Q: What does r2SCAN with independent particles and HSE06's gap, at 589 nm give for BiO2 (space group C2/c)?
A: The Δn at 589 nm (for hν < direct E_g) is 0.244 and the n at 589 nm (for ħω < direct E_g) is 2.56.

Q: What does DFT-r2SCAN give for the (100) facet of Zr5N2 (space group C2/c)?
A: The surface energy γ is 1.98 J m-2.

Task: estimate the r2SCAN+rVV10 result for the (100) surface of ZrSnS3 (space group Pnma).
Answer: surface energy γ 0.33 J m-2

Task: estimate the r2SCAN+rVV10 result for La2O2(CO3) (space group Ama2).
Answer: net magnetization 0.00 μ_B/atom

Task: estimate the DFT-r2SCAN result for ScGe2 (space group Cmcm) (non-spin-polarized).
Answer: theoretical density 5.72 g/cc, energy of cohesion 4.50 eV/atom and D(E_F) 0.37 per eV per atom

Q: What does perturbation theory (r2SCAN) give for Bi2PdO4 (space group P4/ncc)?
A: The ε_∞ used in AMSET is 6.6.

Task: estimate the HSE06 with spin-orbit coupling result for Ag2CdSiTe4 (space group I-4).
Answer: overall uniaxial spin fraction at the valence band maximum in HSE06 51 %, CB-edge spin splitting Δ_c from HSE06 0.000 meV, CBM k-linear spin-splitting strength (HSE06+SOC) 0.04 eV Å, relative weight of the Rashba component in the HSE06 conduction-band-edge spin texture 0.00 %, valley splitting energy at the top of the valence band with the HSE06 hybrid functional 0.000 meV and difference between the minimum direct gap and the fundamental gap (HSE06+SOC) 0.00 eV

Q: What does DFT-r2SCAN give for MgO2 (space group Pa-3)?
A: The elastic shear modulus is 94 GPa and the elastic modulus is 230 GPa.

Task: estimate the DFT-r2SCAN result for Y4CuTe3 (space group Cmmm).
Answer: net magnetization 0.00 μ_B/atom

Task: estimate the DFT-r2SCAN result for MnSbSe2Cl (space group C2/m).
Answer: calculated band gap 1.15 eV

Task: estimate the r2SCAN+U, with HSE06's ε∞ result for CrSnSbO6 (space group P42nm).
Answer: g_33,max 2.1 mV m/N, maximum thickness-mode coupling k_t² for longitudinal bulk acoustic waves 0.0 %, largest squared coupling factor of the thickness-shear mode 0.0 % and max. harvester FoM e31,f²/ε 0.0 GPa

Q: What does DFT-r2SCAN give for Sc12MgCo5 (space group Immm) (remark: the magnetic order is undecided)?
A: The net magnetization is 0.00 μ_B/atom.

Q: What does DFT-r2SCAN give for GaIrO4 (space group Cmmm)?
A: The E_form is -1.33 eV/atom.

Q: What does DFT-r2SCAN give for the (101) facet of FeAl3 (space group P42/mnm) (non-spin-polarized) (remark: may be polar)?
A: The surface energy γ is 2.04 J m-2.

Task: estimate the r2SCAN+rVV10 result for the (100) facet of Sr4LaTi5O15 (space group C2/m).
Answer: surface energy γ 1.60 J m-2

Task: estimate the DFT-r2SCAN result for CsMgNbO4 (space group F-43m).
Answer: calculated band gap 4.65 eV

Q: What does DFT-r2SCAN give for ThW2O8 (space group C2/c)?
A: The average volume per atom is 15.4 A^3/atom.

Q: What does DFT-r2SCAN give for A15 Nb3Ga (space group Pm-3n)?
A: The average volume per atom is 17.2 A^3/atom.
Experiment gives Nb3Ga (Pm-3n) a volume of 17.21 Å³/atom (diffraction).

Task: estimate the r2SCAN+rVV10 result for Mg2SeS (space group R-3m).
Answer: theoretical density 3.51 g/cc, energy relative to competing phases 13 meV atom⁻¹ and energy of cohesion 3.93 eV/atom

Task: estimate the DFT-r2SCAN result for Lu3Fe7Co2 (space group R-3m).
Answer: maximum local moment m_max 2.68 μB, net magnetization 1.20 T, absolute value of the spin polarization at E_F 49 % and energy of the lowest non-ferromagnetic order relative to the ferromagnetic state 99 meV per magnetic atom

Task: estimate the DFT-r2SCAN result for 1H-CaAlSi (space group P-6m2).
Answer: r2SCAN square-wire resistivity ρ (w = 8 nm, T = 300 K, any SOC correction included) 50.7 uOhm cm, electron Drude lifetime τ_D at room temperature from r2SCAN, with spin–orbit correction if any 5.6 fs, electrical resistivity due to phonon scattering at 77 K in the Ziman approximation, using r2SCAN with any correction for spin-orbit interaction 9.16 uOhm cm, unscreened plasma frequency (r2SCAN, spin-orbit corrected where applicable) 4.34 eV, (1/ρ)(dρ/dT) of the phonon-limited resistivity at room temperature in r2SCAN with any SOC correction 0.352 % per K and ratio of the largest to the smallest principal resistivity 3.14

Q: What does r2SCAN+U give for GeV3O9 (space group P4/ncc) (temperature: 300) (remark: without scattering by spins)?
A: The largest principal value of the r2SCAN+U BTE lattice thermal conductivity tensor at room temperature is 1.76 W m-1 K-1, the orientation-averaged κ_ph at room temperature with all elements monoisotopic (Boltzmann transport, r2SCAN with a Hubbard U correction) is 1.64 W m-1 K-1, the a-axis lattice thermal conductivity κ_lat at room temperature (r2SCAN+U, phonon BTE) is 1.76 W m-1 K-1, the lattice thermal conductivity along the b axis at room temperature (BTE, r2SCAN+U) is 1.76 W m-1 K-1 and the c-axis lattice thermal conductivity at room temperature from the Boltzmann transport equation with r2SCAN+U is 1.36 W m-1 K-1.

Q: What does r2SCAN+U give for O3-NaCoO2 (space group R-3m)?
A: The calculated E_g^dir is 2.88 eV.

Q: What does DFT-HSE06 give for CoAs2O6 (space group P-31m) (temperature: 300)?
A: The Γ_4ph/Γ_total of heat-carrying modes (300 K, BTE, HSE06) is 6.0 % and the HSE06 BTE mean free path Λ_50 at 50% thermal conductivity accumulation at room temperature is 40.3 nm.